Task: estimate the DFT-r2SCAN result for YPd2Au3 intermetallic [Imm2].
Answer: atomic volume 18 Å^3/atom

Task: estimate the DFT-r2SCAN result for magnesium cobalt sulfide (MgCo2S4) [Fd-3m].
Answer: atomic volume 17 Å^3/atom

Task: estimate the DFT-r2SCAN result for Ca2Ag3Zn intermetallic [Cm].
Answer: atomic volume 22 Å^3/atom

Q: What does r²SCAN+rVV10 give for sodium lithium iodide (Na3LiI4) [Cmmm]?
A: The atomic volume is 31 Å^3/atom.

Q: What does DFT-r2SCAN give for MgNiSn4 intermetallic [I4/mcm]?
A: The atomic volume is 22 Å^3/atom.

Q: What does DFT-r2SCAN give for Ni8RuPt2 [P-1]?
A: The atomic volume is 12 Å^3/atom.

Q: What does DFT-r2SCAN give for Ca1 Cu3 Ga2 Nb2 O12 [Pn-3]?
A: The atomic volume is 10 Å^3/atom.

Task: estimate the DFT-r2SCAN result for yttrium palladium germanide (YPd4Ge) [Pmma].
Answer: atomic volume 17 Å^3/atom

Q: What does DFT-r2SCAN give for B1 Cu3 O5 [P21/c]?
A: The atomic volume is 10 Å^3/atom.

Q: What does DFT-r2SCAN give for VPd5Au2 intermetallic [Pbam]?
A: The atomic volume is 15 Å^3/atom.

Q: What does DFT-r2SCAN give for LaNi4Ga intermetallic [P-6m2]?
A: The atomic volume is 15 Å^3/atom.

Task: estimate the r²SCAN+rVV10 result for Ag1 Cl8 H2 Pt1 [C2/m].
Answer: atomic volume 22 Å^3/atom

Q: What does DFT-r2SCAN give for yttrium ruthenium iridium boride (Y2Ru2Ir3B4) [Fmmm]?
A: The atomic volume is 14 Å^3/atom.

Task: estimate the r²SCAN+U result for Fe2 Mn1 O24 P6 Sb2 [R-3].
Answer: atomic volume 13 Å^3/atom

Task: estimate the r²SCAN+rVV10 result for C17H11Cl6NO4 [P-1].
Answer: atomic volume 12 Å^3/atom

Q: What does DFT-r2SCAN give for Cu7Ga [Fm-3m]?
A: The atomic volume is 12 Å^3/atom.

Task: estimate the DFT-r2SCAN result for zinc manganese aluminum sulfide (ZnMnAlS4) [Imma].
Answer: atomic volume 18 Å^3/atom

Q: What does r²SCAN+U give for lead cobalt plutonium oxide (PbCoPuO6) [P-31c]?
A: The atomic volume is 14 Å^3/atom.

Q: What does DFT-r2SCAN give for Sc8CuGa2 intermetallic [C2/m]?
A: The atomic volume is 21 Å^3/atom.

Task: estimate the r²SCAN+rVV10 result for At1 Br3 K4 [Cmmm].
Answer: atomic volume 38 Å^3/atom

Q: What does DFT-r2SCAN give for La8Ir4Ag intermetallic [C2/m]?
A: The atomic volume is 31 Å^3/atom.

Q: What does r²SCAN+rVV10 give for CsIn2Cl3 [Pmc21]?
A: The atomic volume is 33 Å^3/atom.

Task: estimate the DFT-r2SCAN result for cobalt palladium phosphide (Co2PdP) [Cmcm].
Answer: atomic volume 12 Å^3/atom

Q: What does r²SCAN+rVV10 give for cesium beryllium chromium telluride (CsBeCrTe3) [Cmcm]?
A: The atomic volume is 30 Å^3/atom.

Task: estimate the DFT-r2SCAN result for Ca4AuIn intermetallic [P21/m].
Answer: atomic volume 31 Å^3/atom

Task: estimate the DFT-r2SCAN result for HfNb2Al4 intermetallic [I4/mmm].
Answer: atomic volume 17 Å^3/atom

Q: What does DFT-r2SCAN give for CaLaRhCu intermetallic [Amm2]?
A: The atomic volume is 24 Å^3/atom.

Task: estimate the DFT-r2SCAN result for K3MnRh3S8 [R-3m].
Answer: atomic volume 21 Å^3/atom

Q: What does DFT-r2SCAN give for La3Rh7Zn2 intermetallic [R-3m]?
A: The atomic volume is 18 Å^3/atom.

Q: What does r²SCAN+rVV10 give for gold iodide (AuI) [Cmme]?
A: The atomic volume is 32 Å^3/atom.
When AuI (P42/ncm) is measured, the volume is 32.48 Å³/atom (diffraction).

Q: What does DFT-r2SCAN give for Ce2NpZrN4 [P2/m]?
A: The atomic volume is 15 Å^3/atom.

Task: estimate the DFT-r2SCAN result for Zr2Zn16Al intermetallic [R3m].
Answer: atomic volume 15 Å^3/atom